Computed values

Compound; Symmetry; Case; expt.; Functional; Remark; Result
Sc₂Ti₅B₆N₄; R-3m, no. 166; -; -; GGA-PBE; -; "rigidity modulus 211.4 GPa; E-modulus 493 GPa"
potassium lanthanum fluoride (KLaF₄); I4₁/amd, no. 141; -; -; r2SCAN+rVV10; -; bulk modulus B_0 64 GPa
MgAlBO4; I-4; -; -; r²SCAN; -; calculated smallest direct band-gap energy E_g,dir 5.74 eV
Hf₂VO₆; Fdd2, no. 43; -; -; GGA-PBE; -; net magnetization 0.11 Bohr magnetons per atom
KGa2; Imma; -; -; r²SCAN; -; bulk modulus B_0 27 GPa
Na2CrSe2; Cmc21; -; -; GGA-PBE; -; volume per atom 24.0 A^3/atom
TaWSe4; Pm; -; W0.50Ta0.50Se2 (alloy, CdCl2 type, R-3m): density 8.999 g/cm³ (powder, X-ray density); r2SCAN+rVV10; -; "ρ_calc 8.83 g cm⁻³; energy above the lowest-energy combination of other phases 0 meV per atom; cohesive energy E_c 5.37 eV/atom; N(E_F) 0.08 per eV per atom"
CaVHO₂; I4/mcm, no. 140; -; -; r2SCAN linear response; -; "magnon bandwidth from linear-response theory 223 meV; θ_CW (linear response) -698 K; spin-wave velocity (linear response) 87.0 km s⁻¹"
SrMnHf₂O₆; R3, no. 146; -; -; r2SCAN+U; -; formation enthalpy -3.38 eV/atom
Mo₅Ge₃C; P6₃/mcm, no. 193; -; -; r²SCAN; -; volume per atom 14.0 A^3/atom
hafnium trihydride (HfH₃); Pm-3n, no. 223; -; -; r²SCAN; -; volume per atom 6.8 A^3/atom
sulphotsumoite (Bi₃Te₂S); -; -; -; vdW-DF-cx; -; net magnetization 0.00 Bohr magnetons per atom
Li3FeAl2O6; C2/m; -; -; r2SCAN+U; the magnetic order is undecided; net magnetization 0.00 Bohr magnetons per atom
MnScO3; P63cm; -; -; HSE; -; calculated bandgap 2.76 eV
Be₄GaNTe₄; I-4, no. 82; -; -; r²SCAN; -; volume per atom 19.9 A^3/atom
(H₃O)KSO₄; P2₁/c, no. 14; -; -; r2SCANh; -; calculated bandgap 7.06 eV
K₂TlCl₃; Immm, no. 71; -; -; HSE; -; calculated bandgap 4.82 eV
O3-potassium chromite; -; -; -; r2SCAN+rVV10; -; "rigidity modulus 82 GPa; E-modulus 205 GPa"
PrB12; Fm-3m; -; -; GGA-PBE; -; "ρ_calc 4.10 g cm⁻³; energy above the lowest-energy combination of other phases 70 meV per atom; N(E_F) 0.08 per eV per atom"
Rb₃Ca₂F₇; I4/mmm, no. 139; -; -; r²SCAN; -; formation enthalpy -3.58 eV/atom
FeCr₃S₆; P-1, no. 2; element: Fe; -; r2SCAN+U+V; -; "mean U_LR (r2SCAN) 5.31 eV; average metal–ligand intersite Hubbard V from linear response (r2SCAN) 0.60 eV"
chromium(III) arsenate (CrAsO₄); Cmmm, no. 65; -; -; r2SCAN+U+rVV10; -; volume per atom 9.4 A^3/atom
(ClO2)BF4; Cc; -; volume 14.11 Å³/atom (diffraction); r2SCAN+rVV10; -; volume per atom 12.4 A^3/atom
Na₂CoS₂; Ibam, no. 72; double counting: fixed, kelvin: 600; -; PBEsol+DMFT at 600 K with a fixed double counting, paramagnetic; -; "calculated paramagnetic-phase band gap from dynamical mean-field theory 0.0 eV; maximum persistent local moment μ_loc (one Cartesian component, paramagnetic DMFT) 2.0 μB; highest DMFT-calculated instantaneous local moment along the quantization axis 2.19 μB"
Ni4MnO5; P63/mmc; -; -; r2SCAN+U; -; formation enthalpy -1.35 eV/atom
Pd₃Ga; Cmcm, no. 63; -; -; GGA-PBE; -; formation enthalpy -0.48 eV/atom
LiGd₂MgAl₂; C2/m, no. 12; -; -; r²SCAN; -; volume per atom 22.3 A^3/atom
SrHfO3; P4mm; -; -; PBE0; -; net magnetization 0.00 Bohr magnetons per atom
B2 thallous chloride; -; -; band gap 3.2 eV (single crystal, luminescence excitation spectra); DD-RSH-CAM with spin-orbit coupling; -; calculated bandgap 2.78 eV
BiAu3I6; R3; -; -; r2SCAN+rVV10; -; volume per atom 36.9 A^3/atom
Cs₂AgMnCl₅; Pmn2₁, no. 31; -; -; r²SCAN; -; volume per atom 32.0 A^3/atom
copper gallium disulfide (CuGaS₂); Pna2₁, no. 33; -; CuGaS2 (I-42d): band gap 2.35 eV (powder, 295 K, diffuse reflectance); HSE; -; calculated smallest direct band-gap energy E_g,dir 2.27 eV